Crystal; Symmetry; Case; Theory; Remark; Result; experimental value
tetragonal WO3; P4/ncc; Rh substituting for W, 1 in 8; WC; doubtful: the moment doesn't fit the electron count, so bands are partly filled on this k-mesh; "net μ_spin per cell 2.778 μB; maximum site-projected spin moment 1.002 μB"; -
Al4Ru6SiGe; C2/m; -; r2SCAN+rVV10; doubtful: it includes the strain energy of another functional's geometry; formation enthalpy -0.69 eV/atom; -
RhMgSb; F-43m; In_Mg, 1 in 8; optB88-vdW; -; DOS within ~0.4 eV of E_F 0.620 states/eV per atom; -
BiHgAs(11-20) surface; P3m1; 4.1 Å film; r²SCAN; -; valence band maximum below the vacuum level 4.54 eV; -
CdS; P42/mnm; -; r²SCAN; -; volume 26.7 Å³ per atom; CdS (F-43m): volume 24.81 Å³/atom (diffraction)
RhHf5Sb2(101) surface; I4/mcm; 12.2 Å film; GAM; doubtful: it includes the strain energy of another functional's geometry; surface energy 1.85 J/m²; -
Mo3Zr3N4; R32; Hf_Zr, 1 in 12; r²SCAN; -; "a-axis lattice constant 5.296 Å; c lattice constant 15.68 Å; mean dopant-site bond length (CN = 4) 2.248 Å; relative change in volume per atom -0.130 %"; -
CaIr2GaSi; P4/nmm; (100) surface, 8.2 Å film; PET-MAD-S 1.6 (machine-learned potential); -; surface energy 1.51 J/m²; -
HfZrVS6; R3; neutral Hf interstitial, 36-atom cell; r2SCAN+D3(BJ); -; largest displacement magnitude among host-lattice atoms 0.419 Å; -
KCsO8BrCl; R3m; -; GGA-PBEsol; -; "mean clamped-ion dielectric constant 2.379; long-wavelength index of refraction (isotropic average) 1.542; birefringence (n_e − n_o) -0.010"; -
Sn2ZnNi4Y(11-20) surface; R-3m; 8.4 Å film; r2SCAN+rVV10; -; surface energy 1.60 J/m²; -
VZrHf5Sb2; Amm2; -; PBEsol+DMFT; -; "largest persistent d-electron local moment in the paramagnet 0.246 μB; largest instantaneous d-shell magnetic moment 1.884 μB; m*/m_band 1.063"; -
AlAuNiHf; P-3m1; Ta_Hf, 1 in 8; HSE12s; -; DOS within ~0.4 eV of E_F 0.348 states/eV per atom; -
Al3Ga3InN7; R3m; V_N⁰ (site 2 of 7), 42-atom cell; r²SCAN; -; "average outward breathing displacement of the defect's nearest neighbours -0.080 Å; largest displacement magnitude among host-lattice atoms 0.229 Å"; -
NiSrGe2(100) surface; Cmmm; 6.2 Å film; MACE-MPA-0 (machine-learned potential); -; surface energy 0.82 J/m²; -
IrCo; P-3m1; (10-10) surface, 4.6 Å film; r²SCAN; -; "DOS within ~0.2 eV of E_F 1.091 states/eV per atom; spin polarization near the Fermi level -16.13 %; maximum site-projected spin moment 2.125 μB"; -
CaTi2O4-type magnesium aluminium oxide; -; -; B1WC; -; "theoretical largest spacing between adjacent energy levels near the Fermi level 6.832 eV; theoretical ε(lowest unoccupied) − ε(highest occupied) 6.832 eV"; -
MnFe2Ni3; C2/m; (100) surface, 3.7 Å film; SOGGA; doubtful: it includes the strain energy of another functional's geometry; surface energy 2.67 J/m²; -
VCsN2; Fd-3m; -; MACE-MPA-0 (machine-learned potential); -; volume 18.5 Å³ per atom; -
RuMo2Nb3; -; (010) surface slab, about 14 Å thick ({110} on the underlying cubic axes); HSE; -; theoretical band gap E_g 0.00 eV; -
GaAlIn2SSe3; Pm; -; r2SCAN+D3(BJ); -; effective mass of electrons 0.23 m₀; -
LaSeCl(100) surface; Pnma; 15.0 Å film; HISS; -; E_vac − E_CBM 4.32 eV; -
3R β-CuCNS; -; Ge_S, 1 in 8; DFT-LDA; -; "theoretical largest spacing between adjacent energy levels near the Fermi level 1.188 eV; theoretical ε(lowest unoccupied) − ε(highest occupied) 0.000 eV"; undoped CuCNS (beta, hexagonal (rhombohedral), R3m): band gap 3.6 eV (powder, UV-visible absorption)
BiY2SbO6; R3; -; GGA-PBEsol; -; effective mass of electrons 0.82 m₀; -